DFT results

1. Sc6Ir2O in P21/c: DFT (r2SCAN) theoretical bandgap 0.00 eV
2. hexagonal YGaO₃ in P6₃cm: hybrid DFT (HSE06) theoretical bandgap 4.75 eV
3. In3GaO6 in R-3: DD-RSH-CAM with spin-orbit coupling theoretical bandgap 4.09 eV
4. ilmenite (FeTiO₃): hybrid DFT (HSE06) theoretical bandgap 2.31 eV
5. In2SiS in I-42d: hybrid DFT (HSE06) theoretical bandgap 1.23 eV
6. TlAgPbAs2S5 in P-1: hybrid DFT (HSE06) theoretical bandgap 2.21 eV
7. Y₈Sc₇SbO₂₄ in P1, no spin: r2SCAN0 theoretical bandgap 4.77 eV
8. TiP₂S₆ in Fdd2: hybrid DFT (HSE06) theoretical bandgap 2.39 eV
9. BaGa₂Sb₂ in Pnma: hybrid DFT (HSE06) theoretical bandgap 0.43 eV; vs experiment: band gap 0.35 eV (orthorhombic, approximate)
10. BiSbS₃ in Pnma: hybrid DFT (HSE06) theoretical bandgap 1.85 eV
11. Ag16Al9B7S32 in I-4, no spin: B3LYP theoretical bandgap 3.34 eV
12. Ca₂In₂O₅ in Pnma: hybrid DFT (HSE06) theoretical bandgap 2.68 eV
13. wurtzite CdS in P63mc: hybrid DFT (HSE06) theoretical bandgap 2.20 eV; vs experiment: band gap 2.58 eV (at 1.3 K)
14. Cu₂GeTe₂S in Cmc2₁: HSE06+D3 theoretical bandgap 0.66 eV
15. BaSeF in Cmce: hybrid DFT (HSE06) theoretical bandgap 2.01 eV
16. RbGaTe₂ in I4/mcm: r2SCAN+rVV10 theoretical bandgap 1.10 eV
17. CaMgFe₂Ti₂(PO₄)₆ in R3: r2SCAN+U theoretical bandgap 2.87 eV
18. NiAuBi₃ in P2₁/m: DFT (r2SCAN) theoretical bandgap 0.00 eV
19. Mg₂VO₄Cl in Pbcm: DD-r2SCANH theoretical bandgap 6.18 eV
20. Ag₂HgSiTeS₃ in Cm: DD-r2SCANH with spin-orbit coupling theoretical bandgap 1.24 eV
21. YInS₃ in Pnma: hybrid DFT (HSE06) theoretical bandgap 1.95 eV
22. ErPdSi in Pmmn: DFT (r2SCAN) (remark: 4f levels left out) theoretical bandgap 0.00 eV
23. FeSi4P4 in P1: hybrid DFT (HSE06) theoretical bandgap 1.85 eV; vs experiment: band gap 1.18 eV (powder, diffuse reflectance)
24. HgInPSe in Pmn2₁: r2SCAN+rVV10 theoretical bandgap 0.31 eV
25. BaGeO₃ in P6₃/mmc: hybrid DFT (HSE06) theoretical bandgap 5.64 eV
26. OsSbS in P2₁/c: hybrid DFT (HSE06) theoretical bandgap 1.99 eV; vs experiment: band gap 1.2 eV (thermal gap, from data above 700 K, resistivity vs temperature)
27. AgCd₂InSe₄ in I4̄2m: r2SCAN+rVV10 theoretical bandgap 0.63 eV
28. YTiNbO₆ in P2₁/c: r2SCAN+U theoretical bandgap 3.84 eV
29. Zr₂InC MAX phase, no spin: DFT (r2SCAN) theoretical bandgap 0.00 eV
30. Hf₂Al₄C₅ in R3̄m: hybrid DFT (HSE06) theoretical bandgap 0.00 eV
31. LiSrAgSiS₄ in I4̄: G0W0 with spin-orbit coupling theoretical bandgap 3.56 eV
32. SrZn₂O₃ in Immm: DD-r2SCANH with spin-orbit coupling theoretical bandgap 4.00 eV